formula; symmetry; system; theory; remark; result; experiment
Zr2HfS3Se3; R3; -; DFT (LDA); -; formation energy -1.5 eV per atom; -
O; P4_12_12; -; HSE06+D3(BJ); -; volume 19 Å³ per atom; -
Cu6IrNi; P4/mmm; -; LAK; -; density of states within about 0.2 eV of the Fermi level 0.685 states/eV per atom; -
Ni6Pd2CoFe3; P4mm; biaxial ε∥ = +1.5%, (110) plane; DFT-r2SCAN; -; strain normal to the (110) plane -0.931 %; -
Ga2Te5; I4/m; -; DFT-HSE06; -; theoretical band gap 1.6 eV; Ga2Te5 (I4/m): smallest direct gap 1.36 eV (film, optical absorption corrected for scattering)
Co2N; P4_2/mnm; -; DFT (LDA); -; formation energy -0.2 eV per atom; -
RbCrI3; C2/m; spins alternating (001) planes; DFT-r2SCAN; -; magnetic moment 0.0 μB per atom; -
PdNbSi; Pnma; -; PBEsol+DMFT; -; "largest lasting moment of a d shell in the paramagnet 0.137 μB; largest instantaneous moment of a d shell 1.742 μB; mass enhancement of the quasiparticles 1.103"; -
Pd3InSn2; P-6m2; -; DFT (LDA); -; density of states within about 0.2 eV of the Fermi level 0.508 states/eV per atom; -
monoclinic HfO2; P21/c; -; DFT-PBEsol; -; volume 11 Å³ per atom; volume 11.53 Å³/atom (diffraction)
RhCr2Ta3; P4/mmm; -; MS-PBEl; -; theoretical band gap 0.0 eV; -
ordered CdSe0.5Te0.5; P3m1; (11-20) biaxial strain, ε∥ = +3%, ε⊥ = 0; DFT-HSE06; -; theoretical band gap 0.8 eV; -
Ca3SO6; R-3; -; DFT-HSE06; -; volume 11 Å³ per atom; -
GaCuOS; P2_1/c; -; HLE16; doubtful; hole mass (harmonic mean over directions) 2.270 m_e; -
MgSiO3; Pbca; +3% shear strain between [010] and [001]; DFT-HSE06; -; theoretical band gap 6.7 eV; unstrained MgSiO3 (enstatite, Pbca): band gap 8.8 eV (300 K, normal-incidence specular reflectance)
Al2PdPt3Y2; P3m1; uniaxial strain ε = -0.5% along [0001]; DFT-r2SCAN; -; "lattice constant a 4.323 Å; lattice constant c 9.208 Å; density 10.29 g/cm³; mean distance to the nearest neighbour 2.682 Å; shortest distance from Pd to its first shell of neighbours 2.628 Å; longest distance from Pd to its first shell of neighbours 3.077 Å"; -